Formula & Space group & Theory & Remark & Result & lab value \\
\hline
Pb3SnTe4 & Cmmm & r²SCAN+rVV10 & - & density 7.73 g/cm³; energy above competing phases 4 meV/atom; cohesive energy 3.28 eV/atom & - \\
Ni$_{3}$(AsO$_{4}$)$_{2}$ & #64 & Boltzmann equation in r²SCAN+U & without scattering by spins & ratio of the best direction's lattice thermal conductivity to the worst's at 300 K by the Boltzmann equation in r2SCAN+U 1.28; lattice thermal conductivity in its worst direction at 300 K by the Boltzmann equation in r2SCAN+U 12.98 W/(m K); mean lattice thermal conductivity at 300 K by the Boltzmann equation in r2SCAN+U 14.82 W/(m K); mean lattice thermal conductivity in r2SCAN+U at 300 K in grains of 50 nm 6.2 W/(m K) & - \\
Sc$_{3}$SbO$_{7}$ & #4 & HSE & - & net moment 0.0 μB/atom & - \\
βII-Li$_{2}$FeSiO$_{4}$ & - & r²SCAN+U & - & density 3.27 g/cm³; energy above competing phases -24 meV/atom & - \\
scheelite-type BaWO$_{4}$ & - & r²SCAN+U & - & bulk modulus 63 GPa & bulk modulus = 52 GPa (scheelite, 300 K, powder x-ray diffraction under pressure) \\
YAuSb & #194 & r²SCAN & - & energy of formation -1.0 eV/atom & - \\
zinc-blende GeSi & F-43m & r²SCAN & - & share of the positive part of the expansion at 300 K that modes with a negative Grüneisen parameter cancel, by r2SCAN 11 %; mean linear thermal expansion at 300 K in the full quasi-harmonic approximation by r2SCAN 4.6 10⁻⁶/K & - \\
Mn2VO5 & Pnma & r²SCAN, quasi-harmonic to first order & - & mean linear thermal expansion at 300 K by r2SCAN 5.1 10⁻⁶/K; mean linear thermal expansion from 300 to 1000 K by r2SCAN 6.3 10⁻⁶/K; mean Grüneisen parameter at 300 K by r2SCAN 0.69; thermal pressure coefficient at 300 K by r2SCAN 1.80 MPa/K & - \\